Simulation summary

Task: estimate the DFT (r2SCAN) result for ordered PbS0.5Se0.5 (#129) (biaxial ε∥ = +0.75%, (001) plane).
Answer: electron band mass 0.17 mₑ

Task: estimate the DFT (PBEsol) result for CoPt3SiGe3 (#6) (cell parameters taken from CoNi3SiGe3).
Answer: near-Fermi-level density of states (DOS, window half-width ≈ 0.2 eV) 0.235 states/eV per atom

Task: estimate the DFT (PBEsol) result for Cs2CuAsI6 (Fm-3m).
Answer: volume 37.2 A^3/atom

Q: What does DFT (r2SCAN) give for ScAu2FeO4 (#12) (biaxial ε∥ = +0.5%, (001) plane)?
A: The volume is 13.2 A^3/atom.

Task: estimate the MACE-MPA-0 (machine-learned potential) result for Ni4P3S5 (#146).
Answer: volume 14.6 A^3/atom

Task: estimate the DFT (PBE) result for MgLa2WO6 (#148) (biaxial ε∥ = +3.6%, (11-20) plane).
Answer: volume 13.2 A^3/atom

Task: estimate the WC result for CsInO2 (#194).
Answer: electron band mass 0.28 mₑ

Task: estimate the DFT (PBEsol) result for Co3Ni2Si10 (C2/m) (+2% uniaxial strain along [001]).
Answer: volume 12.7 A^3/atom

Experimentally, TiC (Fm-3m) has a volume of 10.13 Å³/atom (diffraction).
Task: estimate the DFT (PBEsol) result for rock-salt TiC (#225).
Answer: volume 9.9 A^3/atom

Task: estimate the DFT (r2SCAN) result for TiMoSe2S2 (#187) (biaxial ε∥ = -1%, (0001) plane).
Answer: near-Fermi-level density of states (DOS, window half-width ≈ 0.2 eV) 0.134 states/eV per atom

Task: estimate the SevenNet-l3i5 (machine-learned potential) result for Ba2ZrPbO6 (#87).
Answer: volume 15.8 A^3/atom

Q: What does DFT (PBEsol) give for Zr3C2N (#182)?
A: The volume is 12.4 A^3/atom.

Q: What does DFT (PBEsol) give for Al5InAs3P3 (#1) (uniaxial strain ∥ [100]: +3.6%)?
A: The longest In–neighbour distance in the first coordination sphere is 2.629 Å and the mean ε_trans is -0.913 %.

Q: What does r2SCAN+rVV10 give for ZnGa2GeO6 (I4/m)?
A: The calculated energy band gap is 0.54 eV.

Task: estimate the PBE+D3(BJ) result for WSeTe (#186).
Answer: formation enthalpy -0.29 eV per atom

Task: estimate the DFT (PBEsol) result for ordered GeTe0.25Se0.75 (#160) (uniaxial strain ∥ [0001]: +2.4%).
Answer: volume 23.5 A^3/atom

Task: estimate the GLLB-SC result for HfSnS2Se2 (#156) (-4.5% biaxial strain parallel to (0001), zero out-of-plane strain).
Answer: directionally averaged hole effective mass (harmonic mean) 0.394 mₑ

Task: estimate the SevenNet-l3i5 (machine-learned potential) result for Zr3Ge3N8 (C2).
Answer: bulk modulus 144 GPa

Task: estimate the PET-OMat-S (machine-learned potential) result for MnFe2PtNi8 (#99).
Answer: bulk modulus 126 GPa

Q: What does r2SCAN+rVV10 give for TaW2Mo2 (Fmm2) (+2.25% shear strain between [001] and [100])?
A: The near-Fermi-level density of states (DOS, window half-width ≈ 0.2 eV) is 0.426 states/eV per atom.

Experiment gives Al (Fm-3m) a volume of 16.60 Å³/atom (diffraction).
Task: estimate the DFT (PBE) result for Al (#225).
Answer: volume 16.4 A^3/atom

In experiments on Ti (P63/mmc), the C44 is 46.5 GPa (experimental value quoted from Landolt-Börnstein), the Poisson's ratio is 0.33 (hcp), the longitudinal speed of sound is 6.004 km/s (polycrystal, 298 K, ultrasonic), the transverse speed of sound is 3.039 km/s (hcp, polycrystal, textured rolled and annealed plate) and the Debye temperature is 425 K (hcp, calorimetric, low-temperature limit, critically evaluated).
Q: What does spline MEAM (force field) give for α-Ti (#194)?
A: The c44 is 55.00 GPa, the Poisson's ratio (Hill) is 0.314, the polycrystalline longitudinal sound velocity is 6.224 km s⁻¹, the polycrystalline shear wave velocity is 3.241 km s⁻¹ and the elastic Debye temperature θD is 416.6 K.

Task: estimate the DFT (PBEsol) result for VTiN2 (P-3m1).
Answer: formation enthalpy -1.38 eV per atom

Q: What does PET-OMAD-S+D3(BJ) (machine-learned potential) give for a sheet of BiSbSe3?
A: The wavenumber of the lowest-lying optical phonon at the Brillouin zone centre (negative if imaginary) is 46.46 cm-1.

Q: What does DFT (PBEsol) give for NaAs (#123) (remark: without LO-TO splitting)?
A: The top zone-centre optical mode is 219 cm-1.

Q: What does DFT (LDA) give for ordered Sn0.5Ge0.5 (#166) (biaxial ε∥ = +1.5%, (0001) plane) (remark: doubtful: the k-mesh, or the interpolation on it, may be too coarse)?
A: The near-Fermi-level density of states (DOS, window half-width ≈ 0.2 eV) is 0.054 states/eV per atom.

Task: estimate the DFT (PBEsol) result for Fe2PtPd3Ni2 (#25).
Answer: magnetization M 1.14 μB/atom

Q: What does rSCAN give for ZrGe2Si3N8 (#5)?
A: The volume is 11.0 A^3/atom.

Q: What does DFT (LDA) give for PbSiGe2 (#156) (remark: doubtful: it includes the strain energy of another functional's geometry)?
A: The formation enthalpy is 0.27 eV per atom.

Experiment gives unstrained MgO (Fm-3m) a Young's modulus of 315 GPa (ceramic, 293 K). Experiment gives unstrained MgO (rock salt, Fm-3m) a shear modulus of 130.3 GPa (single crystal, 300 K, Brillouin light scattering with XRD).
Q: What does DFT (PBEsol) give for wurtzite MgO (P63mc) (on the lattice of ZnO)?
A: The directionally averaged hole effective mass (harmonic mean) is 1.039 mₑ, the arithmetic mean of the Voigt and Reuss shear moduli is 49.01 GPa, the Hill-averaged Young's modulus is 130.0 GPa, the c11 is 198.9 GPa and the c12 is 102.4 GPa.

Task: estimate the DFT (PBE) result for In2NAs (P-4m2).
Answer: near-Fermi-level density of states (DOS, window half-width ≈ 0.2 eV) 0.146 states/eV per atom

Task: estimate the r2SCAN+rVV10 result for SnSiO4 (I41md) (+1.2% biaxial strain in the (001) plane).
Answer: electron band mass 0.30 mₑ